First-principles data

- tetragonal BaGeP2 (space group I-42d, tetragonal): HSE06+D3 calculated E_gap 1.07 eV
- tetragonal Sr3PbSeS3 (space group P4/nmm, tetragonal): G0W0 with spin-orbit coupling calculated E_gap 1.28 eV
- rhombohedral SrPbSe2 (space group R-3m, rhombohedral): r2SCAN+rVV10 V/N 29.9 Å3/atom
- LaAgCd10 (space group I41/amd): r²SCAN wavenumber of the softest optical phonon 16 1/cm, maximum phonon frequency ω_max at the Gamma point (no NAC) 165 1/cm, in-phase vibration frequency of La and its periodic replicas 70 1/cm
- tetragonal TiPd3Pt4 (space group I4/mmm, tetragonal): r²SCAN hyperbolic bandwidth 0.00 eV, metric chroma (C*) 4, L* colour parameter 86, a* 1, CIELAB yellow-blue coordinate b* 4, smallest principal plasma frequency ħω_p 2.73 eV
- Tl2InGaTe4 (space group C2/c): Boltzmann equation in r2SCAN+rVV10 mean fractional phonon linewidth at T = 300 K from r²SCAN Boltzmann transport calculations 14.04 %
- MgFeSi(PO4)3 (space group R3c): r2SCAN+U D_calc 3.24 g/cc, energy above the convex hull of competing phases 69 meV/atom
- rhombohedral Ba3BiFeTi3O12 (space group R3m, rhombohedral): r2SCAN+U total magnetic moment per atom 0.00 μB per atom
- triclinic SiNOF5 (space group P1, triclinic): r2SCAN+rVV10 V/N 12.9 Å3/atom
- tetragonal CaBe2Ge2 (space group P4/nmm, tetragonal), (201) slab: r²SCAN surface energy 0.98 J/m²
- hexagonal Rb2KAg9Au6 (space group P6/mmm, hexagonal), (11-20) slab: r²SCAN work function φ 3.40 eV
- hexagonal ThIrSn (space group P-62m, hexagonal), (20-21) slab: LDA surface energy 1.47 J/m²
- Al3CrO6 (space group R3): r2SCAN+U B0 250 GPa
- Cd4TeS3 (space group P3m1), (11-20) surface: r²SCAN ionization potential 5.68 eV
- tetragonal ordered HgTe0.5S0.5 (space group I-42d, tetragonal): r2SCAN+rVV10 total magnetic moment per atom 0.00 μB per atom
- KLuMg6S8 (space group R-3m): r²SCAN total magnetic moment per atom 0.00 μB per atom
- monoclinic Nb2O5 (diniobium pentoxide) (space group P21/c, monoclinic): r²SCAN B0 136 GPa
- stibiocolumbite (NbSbO4): r²SCAN D_calc 5.66 g/cc, energy above the convex hull of competing phases -33 meV/atom, cohesive energy per atom 5.67 eV per atom; vs observed: density 5.68 g/cm³ (stibiocolumbite)
- hexagonal RbBaTiTaO6 (space group P63/mmc, hexagonal): a symmetry test for piezoelectricity maximum electromechanical coupling coefficient k_t² 0.0 %, d33,max 0.0 pC/N, magnitude of the longitudinal piezoelectric coefficient d33 along c 0.0 pC/N, e33,max 0.00 C m⁻², largest thin-film transverse piezoelectric coefficient e31,f 0.00 C m⁻², maximum piezoelectric voltage constant g33 0.0 mV m/N
- hexagonal Y(O2)F (space group P-6m2, hexagonal): r2SCAN+rVV10 D_calc 4.10 g/cc, energy above the convex hull of competing phases 469 meV/atom, cohesive energy per atom 5.45 eV per atom
- monoclinic Sr2LuTaS6 (space group P21/c, monoclinic): HSE06 V/N 22.9 Å3/atom
- orthorhombic ordered Sn0.5Ge0.5Se0.5S0.5 (space group Pmn21, orthorhombic): r2SCAN, over all directions average electron effective mass 0.23 m₀
- triclinic SrNi9 (space group P-1, triclinic): r²SCAN G 29 GPa, modulus of elasticity 78 GPa
- Cu4Te5Se (space group Pmmn), (100) surface: r²SCAN surface energy 0.23 J/m²
- KCuFe(PO4)2 (space group P21/c): r2SCAN+U maximum local magnetic moment 4.03 μ_B, magnetization 0.00 T, min(E_non-FM) − EFM -24 meV per magnetic atom
- tetragonal Mn4FeAl5Si5 (space group I4mm, tetragonal): r²SCAN D_calc 5.13 g/cc, energy above the convex hull of competing phases 31 meV/atom, cohesive energy per atom 4.20 eV per atom, density of states at the Fermi energy 0.07 per eV per atom
- monoclinic Li3LuAt6 (space group C2, monoclinic): HSE06 calculated E_gap 3.50 eV
- orthorhombic Tl2CdTe2 (space group Ibam, orthorhombic): r2SCANh E_f -0.44 eV per atom
- orthorhombic ScAlO3 (scandium orthoaluminate) (space group Pna21, orthorhombic): r²SCAN V/N 10.7 Å3/atom; vs observed: ScAlO3 (Pnma): volume 9.30 Å³/atom (283 K, diffraction)
- monoclinic Pt3HfO8 (space group P2/m, monoclinic): HSE06 calculated E_gap 2.80 eV
- tetragonal V2O5 (divanadium pentoxide) (space group I4/mmm, tetragonal): r2SCAN+rVV10 total magnetic moment per atom 0.00 μB per atom
- Hf3Ni3Sb4 (space group I-43d), temperature: 300, bands: hse06, carriers: electrons, doping: 19: r2SCAN's bands fitted to HSE06's (with spin-orbit coupling) Eg of the adopted band structure in HSE06 with spin-orbit interaction 0.70 eV